DFT results

r²SCANh predicts that Sn<sub>2</sub>Ge<sub>3</sub>SiN<sub>8</sub> in R3m (-1.5% uniaxial strain along [0001]) has a calculated band gap of 2.86 eV.

When BaSnS2 (monoclinic, P21/c) is measured, the band gap is 2.4 eV. HSE06 predicts that BaSnS<sub>2</sub> in Pm has a calculated band gap of 1.29 eV.

HSE06 gives Ta<sub>3</sub>Mo<sub>5</sub> in Cmmm a calculated band gap of 0.00 eV.

r²SCAN0 predicts that Li2CN2 in R-3m has a calculated band gap of 6.26 eV.

HSE06 predicts that Sr<sub>3</sub>AsClBr<sub>2</sub> in P4/mmm has a calculated band gap of 2.32 eV.

HSE06+D3 predicts that Ga<sub>2</sub>TeS in P6<sub>3</sub>mc (at 4 GPa) has a calculated band gap of 1.13 eV.

r²SCANh gives Ba<sub>3</sub>SrGe<sub>2</sub>Se<sub>8</sub> in Pm a calculated band gap of 2.51 eV.

Measurements on unstrained InGaS3 (P61) find a band gap of 2.73 eV (imaging spectroscopic ellipsometry). PBE0-1/3 gives InGaS3 in Cmc21 (-2% uniaxial strain along [100]) a calculated band gap of 4.15 eV.

As measured, AgInO2 (R-3m) has a band gap of 1.9 eV (α, delafossite). LDA gives delafossite AgInO2 in R-3m a calculated band gap of 0.38 eV.

HSE12s predicts that BaTeSe<sub>2</sub> in P4mm has a calculated band gap of 0.00 eV.

HISS predicts that WReS<sub>3</sub>Te in P3m1 has a calculated band gap of 0.00 eV.

r2SCAN gives Ba<sub>2</sub>Bi<sub>2</sub>O<sub>2</sub>S<sub>3</sub> in C2/m (-2.25% biaxial strain in the (100) plane, other dimensions held) a calculated band gap of 1.99 eV.

GAM gives TaNbAs4 in P1 a calculated band gap of 0.00 eV.

Measurements on Nb2Ru3 (phase not stated) find a band gap of 0 eV (a metal, no gap). HSE06 predicts that Nb<sub>2</sub>Ru<sub>3</sub> in I4/mmm has a calculated band gap of 0.00 eV.

As measured, AlP (F-43m) has a band gap of 2.45 eV (300 K, indirect absorption edge). HSE06 gives zincblende aluminum phosphide a calculated band gap of 2.28 eV.

HSE06 gives AgCd2GaTe4 in I-42m (+1% biaxial strain in the (001) plane, other dimensions held) a calculated band gap of 1.27 eV.